Simulation summary

According to r2SCAN+rVV10, HfSnS4 (P-4m2) (at 6 GPa) has a density of states within about 0.2 eV of the Fermi level of 0.059 states/eV per atom.

According to DFT (PBE), 4H-SiC (P63mc) (+1% biaxial strain in the (10-10) plane) has a mean electronic relative permittivity of 7.116. In experiments on unstrained SiC (4H, P63mc), the electronic permittivity is 6.56 (in the basal plane).

According to DFT (PBEsol), PtGeSi (I-4m2) has a density of states within about 0.2 eV of the Fermi level of 0.468 states/eV per atom and a mean Fermi velocity of 7.051 10⁵ m/s.

According to PET-OMat-S (machine-learned potential), ZnCoNiO4 (Imma) has a volume of 10.1 Å³/atom.

At the DFT (PBEsol) level, Mo5Co3Pt2 (P4/mmm) shows a density of states within about 0.2 eV of the Fermi level of 0.684 states/eV per atom.

At the PBE+D3(BJ) level, GeCrTe3 (R-3, rhombohedral) shows a calculated band gap of 0.00 eV. As measured, it has a band gap of 0.6 eV (indirect, approximate).

At the hybrid DFT (HSE06) level, MgSnO2 (I4mm, tetragonal) shows a calculated smallest direct gap of 3.021 eV.

According to DFT (LDA), YScTa2O8 (C2) (+2.25% shear strain between [100] and [010]) (remark: doubtful) has a mean electron mass of 1.46 m_e.

According to DFT (PBE), Au2P3 (C2/m, monoclinic) (at 6 GPa) has a lattice constant a of 5.816 Å, a lattice constant b of 14.42 Å, a lattice constant c of 4.624 Å, a density of 8.839 g/cm³, a mean distance to the nearest neighbour of 2.242 Å and a shortest distance from Au to its first shell of neighbours of 2.325 Å. In the lab, Au2P3 (C2/m) shows a = 5.863, b = 14.439, c = 4.674 Å (X-ray diffraction, on the paper's own axes).

According to DFT (PBE), ordered PtGe0.5Si0.5 (P4/mmm, tetragonal) has a density of states within about 0.2 eV of the Fermi level of 0.497 states/eV per atom and a mean Fermi velocity of 6.272 10⁵ m/s.

At the PET-MAD-S 1.6 (machine-learned potential) level, ordered Si0.5Sn0.5 (Fmmm, orthorhombic) (remark: without LO-TO splitting) shows a top optical phonon of 438 cm-1.

According to DFT (PBEsol), a 2D sheet of ZrSnSe2Te2 (+1.5% biaxial strain in its plane) has a mean distance to the nearest neighbour of 2.750 Å, a height between the outermost atoms of 3.371 Å, a shortest distance from Sn to its first shell of neighbours of 2.769 Å and a longest distance from Sn to its first shell of neighbours of 2.972 Å.

According to PW91, Cd (R-3m) has a density of states within about 0.2 eV of the Fermi level of 0.356 states/eV per atom and an energy relative to the hcp structure of 11.49 meV/atom.

At the hybrid DFT (HSE06) level, alpha-cobalt(II) iodide (P-3m1, trigonal) (remark: not the ground state) shows a largest spin moment on one atom of 2.644 μB.

According to DFT (PBE), CoCu (Pm-3m, cubic) has a density of states within about 0.2 eV of the Fermi level of 0.826 states/eV per atom, a mean Fermi velocity of 3.221 10⁵ m/s, a spin polarisation near the Fermi level of -70.12 % and a largest spin moment on one atom of 1.434 μB.

At the PET-OMat-S (machine-learned potential) level, TiV2WN4 (Pmm2, orthorhombic) (+0.8% biaxial strain in the (001) plane) shows a volume of 9.4 Å³/atom.

At the PW91 level, a 2D sheet of GeBi2Se2Te2 (-2% uniaxial strain in its plane, at right angles to a shortest lattice vector) (remark: doubtful) shows a work function of 4.46 eV.

According to DFT (PBE), Ba3In2O6 (I4/mmm, tetragonal) (-2.4% uniaxial strain along [001]) has a volume of 17.9 Å³/atom. Experimentally, unstrained Ba3In2O6 (I4/mmm) has a volume of 17.33 Å³/atom (diffraction).

According to DFT (PBEsol), TaN (P-62m) (-1.6% uniaxial strain along [0001]) has a density of states within about 0.2 eV of the Fermi level of 0.094 states/eV per atom, an energy relative to the unstrained cell of 6.065 meV/atom and a uniaxial stress, positive in tension of -10.69 GPa.

According to DFT (PBEsol), layered LiCoO2 (R-3m) (remark: doubtful) has a static permittivity of 16.2.

According to DFT (LDA), ordered Nb0.75Ta0.25O2 (Cmmm, orthorhombic) (on the lattice of Nb3VO8) has a density of states within about 0.4 eV of the Fermi level of 0.484 states/eV per atom.

According to DFT (PBE), Pb3ZrSn2O9 (P4/mmm, tetragonal) has a calculated band gap of 2.22 eV.

According to DFT (PBEsol), GaAl3P3As (Cm, monoclinic) (-1% biaxial strain in the (001) plane) has a hole mass (harmonic mean over directions) of 0.272 m_e, an energy relative to the unstrained cell of 1.998 meV/atom and a mean in-plane stress, positive in tension of -1.496 GPa.

At the PET-OMat-S (machine-learned potential) level, ReMoO6 (P4/mmm, tetragonal) (+2.4% biaxial strain in the (001) plane) shows an energy relative to the unstrained cell of 27.37 meV/atom and a mean in-plane stress, positive in tension of 12.37 GPa.